Simulation summary

A two-dimensional crystal of VTeI (P2_1/m, monoclinic) (1 layer thick) was studied in HSE06+D3, where its calculated band gap E_g equals 1.07 eV. The (110) surface of Ca5PdAu4 (P4/mmm) (10.0 Å film) was studied in DFT-PBEsol, where its calculated band gap E_g equals 0.00 eV. La4SeS3 (Pm-3m) was studied in DFT (LDA), where its calculated band gap E_g equals 0.00 eV. The (11-20) surface plane of BiMnCsCl6 (P312, trigonal) (13.7 Å thick) was studied in DFT-HSE06, where its calculated band gap E_g equals 4.17 eV. RhScSi3 (Cmmm, orthorhombic) was studied in HSE12s, where its calculated band gap E_g equals 0.00 eV. Cs2GeBr6 (Fm-3m, cubic) was studied in GW (G0W0@r²SCAN), where its calculated band gap E_g equals 3.44 eV. Within r²SCAN+D3(BJ), a two-dimensional crystal of SbInSeTe2 (R3m, rhombohedral) (2 layers thick) is found to have a calculated band gap E_g of 0.22 eV. Within rev-vdW-DF2, Mo4Se2STe5 (Cm) is found to have a calculated band gap E_g of 0.37 eV. Within DFT-HSE06, the (101) surface plane of Pt4RhTa5 (P4/mmm, tetragonal) (5.5 Å thick) is found to have a calculated band gap E_g of 0.00 eV. Within HSE06@PBE, CdZn5O6 (Cm) is found to have a calculated band gap E_g of 2.12 eV. The (10-10) surface plane of SnPd2Y (P6_3/mmc, hexagonal) (3.9 Å thick) was studied in DFT-HSE06, where its calculated band gap E_g equals 0.00 eV. As measured, bulk SnPd2Y (Fm-3m) has a band gap of 0 eV (a metal, no gap). Within TM, SnMgSr2 (Fm-3m, cubic) is found to have a calculated band gap E_g of 0.00 eV.